Calculated properties

Calculations on HfN (hafnium nitride) (space group #187) with LDA yield an atomic volume of 11.4 Å³ per atom. Experimentally, HfN (Fm-3m) has a volume of 11.53 Å³/atom (diffraction).

With PBE+D3(BJ), we obtain for Al1 B3 P4 (space group #44) an atomic volume of 16.8 Å³ per atom.

Calculations on Al2 Hf1 O6 Pb1 (space group #44) with SevenNet-l3i5 (machine-learned potential) yield an atomic volume of 10.8 Å³ per atom.

Calculations on B4 V3 (space group #71) with PBEsol yield an atomic volume of 8.4 Å³ per atom. As measured, B4 V3 (Immm) has a volume of 8.52 Å³/atom (diffraction).

Calculations on SiC (silicon carbide) (space group #160) (at 9 GPa) with Tersoff (force field) (remark: doubtful: it relaxed to a cell whose proportions differ from the given one's by over 8%) yield an atomic volume of 10.3 Å³ per atom. Experiment gives SiC (P3m1) at ambient pressure a volume of 10.34 Å³/atom (diffraction).

With MACE-MPA-0 (machine-learned potential), we obtain for Ba1 Hf1 O6 Ti2 (space group #123) (at 16 GPa) an atomic volume of 11.3 Å³ per atom.

With MACE-MPA-0+D3(BJ) (machine-learned potential), we obtain for As₂S₃ (arsenic(III) sulfide) (space group #2) (-1.5% uniaxial strain along [100]) (remark: doubtful: a label or description may not fit the structure that was computed) an atomic volume of 24.0 Å³ per atom. In experiments on unstrained As2S3 (P-1), the volume is 24.42 Å³/atom (diffraction).

Calculations on Ge1 O8 Si3 (space group #10) (+1% biaxial strain in the (001) plane) with rigid-ion Morse (force field) yield an atomic volume of 8.7 Å³ per atom.

With SevenNet-0 (machine-learned potential), we obtain for Nb2 Ru3 Ta1 (space group #123) (-1.2% biaxial strain in the (100) plane) an atomic volume of 16.2 Å³ per atom.

With PBEsol, we obtain for F1 Li2 N1 (space group #187) (at 5 GPa) an atomic volume of 8.2 Å³ per atom.

With PBEsol, we obtain for NiCu5 (space group P4/mmm) an atomic volume of 11.1 Å³ per atom.

Calculations on A15 Cr₃Ge with r2SCAN yield an atomic volume of 11.7 Å³ per atom.

Calculations on AlCu (space group P4/nmm) with PBEsol yield an atomic volume of 13.3 Å³ per atom. In experiments on AlCu (C2/m), the volume is 14.03 Å³/atom (diffraction).

Calculations on B4 Os1 Ru1 (space group #25) with MACE-MPA-0 (machine-learned potential) yield an atomic volume of 8.9 Å³ per atom.

Calculations on Ge1 Pd1 Pt7 Si7 (space group #6) with PBEsol yield an atomic volume of 15.0 Å³ per atom.

Calculations on CdHgSeTe (space group Pmm2) (-3% biaxial strain in the (001) plane) with revPBE+D3(BJ) yield an atomic volume of 31.2 Å³ per atom.

With PBE+D3(BJ), we obtain for I2 La1 N2 Sb1 (space group #25) an atomic volume of 26.6 Å³ per atom.

Calculations on Ag1 Mg3 (space group #194) with MACE-MPA-0 (machine-learned potential) yield an atomic volume of 20.3 Å³ per atom.

With MACE-MPA-0 (machine-learned potential), we obtain for Hf1 Mo1 S5 (space group #107) (at 2 GPa) an atomic volume of 33.9 Å³ per atom.

With GFN1-xTB (tight binding), we obtain for WZ aluminum arsenide (-0.75% uniaxial strain along [1-100]) an atomic volume of 21.6 Å³ per atom. When unstrained AlAs (F-43m) is measured, the volume is 22.67 Å³/atom (diffraction).

Calculations on Ga1 Hg1 O6 Sn2 (space group #146) with PBEsol yield an atomic volume of 12.4 Å³ per atom.

With PBEsol, we obtain for Al1 Ga1 O3 (space group #161) (-2% uniaxial strain along [0001]) an atomic volume of 9.2 Å³ per atom.

Calculations on Au1 Co1 Nb1 Y1 (space group #38) (-1.5% uniaxial strain along [001]) with SevenNet-l3i5 (machine-learned potential) yield an atomic volume of 19.1 Å³ per atom.

With BLYP+D3, we obtain for cassiterite (tin dioxide) (at 8 GPa) an atomic volume of 12.5 Å³ per atom. In experiments on SnO2 (P42/mnm) at ambient pressure, the volume is 11.92 Å³/atom (diffraction).